With rMS-RPBEl, we obtain for tetragonal DyCuNiGe₂ (space group I4̄m2) (uniaxial [100] strain of -4.5%) a total magnetic moment per atom of 0.95 Bohr magnetons per atom.

With WC, we obtain for tetragonal HfPdCu (space group I4mm) a DOS within ~0.2 eV of EF of 0.404 states/eV per atom and an average vF of 4.903 10⁵ m/s.

With r2SCAN+SOC, we obtain for CoNi (space group R-3m) a total magnetic moment per atom of 1.23 Bohr magnetons per atom. In experiments on CoNi (alloy, Fm-3m), the saturation moment per atom is 1.235 μB (magnetic induction).

With MACE-MPA-0 (machine-learned potential), we obtain for PdAg2O (space group Cmcm) a lowest optical phonon frequency at Γ (imaginary shown as negative) of 42.77 cm⁻¹.

With PET-OMat-S+D3(BJ) (machine-learned potential), we obtain for Sb2SSeTe (space group C2/m) (-1% biaxial strain in the (100) plane) a mean atomic volume of 27.2 Å³/atom.

Calculations on tetragonal ZrCoAs (space group P4/nmm) with PET-OMat-S (machine-learned potential) yield a lowest optical phonon frequency at Γ (imaginary shown as negative) of 42.04 cm⁻¹.

Calculations on rhombohedral SrPtSb₂O₆ (space group R3) with PET-OMat-S (machine-learned potential) (remark: doubtful: it relaxed to a cell whose proportions differ from the given one's by over 8%) yield a lowest optical phonon frequency at Γ (imaginary shown as negative) of 27.37 cm⁻¹.

Calculations on rock salt aluminum nitride (uniaxial [001] strain of -1.5%) with rVV10 yield a mean atomic volume of 8.5 Å³/atom. Measurements on unstrained AlN (P63mc) find a volume of 10.43 Å³/atom (diffraction).

With optPBE-vdW, we obtain for tetragonal Zr₂PdNiCu₂In₂ (space group P4̄m2) a ΔEf of -0.40 eV per atom.

Calculations on orthorhombic Ta₅WCo₆ (space group Immm) (using the Ta₅WMo₆ cell parameters) with HSEsol yield a total magnetic moment per atom of 1.00 Bohr magnetons per atom.

With DFT (r2SCAN), we obtain for tetragonal Cr₈Ir (space group I4/mmm) (remark: doubtful: the reference from which the result counts may be unsound) a ΔEf of 0.26 eV per atom.

Calculations on YAl5B2N8 (space group P3m1) with DFT (r2SCAN) yield a harmonic average of the effective mass of holes over crystal directions of 0.864 m0.